Mo4AgB4Sb (space group P2221) was studied in DFT-r2SCAN, where its cell volume per atom equals 12.9 Å³ per atom.

tetragonal BeSiB2As4 (space group I-4, tetragonal) was studied in r2SCAN+rVV10, where its cell volume per atom equals 16.1 Å³ per atom.

Within DFT-r2SCAN, Sc2GeTe (space group R-3m) is found to have a cell volume per atom of 23.4 Å³ per atom.

cubic Na7TlCl8 (space group Fm-3m, cubic) was studied in r2SCAN+rVV10, where its cell volume per atom equals 23.2 Å³ per atom.

rhombohedral strontium subnitride (space group R-3m, rhombohedral) was studied in r2SCAN+rVV10, where its cell volume per atom equals 29.3 Å³ per atom.

Within DFT-r2SCAN, half-Heusler LiBeN is found to have a cell volume per atom of 6.8 Å³ per atom. As measured, LiBeN (P21/c) has a volume of 8.58 Å³/atom (diffraction).

Within DFT-r2SCAN, BaTh2W6Si6C3 (space group P4/mmm) is found to have a cell volume per atom of 17.0 Å³ per atom.

cubic ordered W0.5Mo0.5Re (space group Fm-3m, cubic) was studied in DFT (LDA), where its cell volume per atom equals 14.8 Å³ per atom.

Within DFT-PBEsol, monoclinic Ni5AuB4 (space group C2/m, monoclinic) is found to have a cell volume per atom of 9.0 Å³ per atom.

Within DFT-r2SCAN, monoclinic SrLaCuGaO5 (space group Cm, monoclinic) is found to have a cell volume per atom of 13.5 Å³ per atom.

Within DFT-r2SCAN, trigonal Li3Ga2Nb4O8 (space group P-3m1, trigonal) is found to have a cell volume per atom of 10.8 Å³ per atom.

tetragonal LaCo2Al2 (space group I4/mmm, tetragonal) was studied in DFT-r2SCAN, where its cell volume per atom equals 17.0 Å³ per atom.

Within DFT-r2SCAN, rhombohedral gallium molybdate (space group R-3, rhombohedral) is found to have a cell volume per atom of 16.3 Å³ per atom.

orthorhombic LaSc2AlN4 (space group Cmcm, orthorhombic) was studied in r2SCAN+rVV10, where its cell volume per atom equals 12.6 Å³ per atom.

Within DFT-r2SCAN, monoclinic Ag4GaTa3O12 (space group P21/m, monoclinic) is found to have a cell volume per atom of 11.6 Å³ per atom.

Within DFT-r2SCAN, rhombohedral K2Li6CeO6 (space group R-3, rhombohedral) is found to have a cell volume per atom of 13.7 Å³ per atom.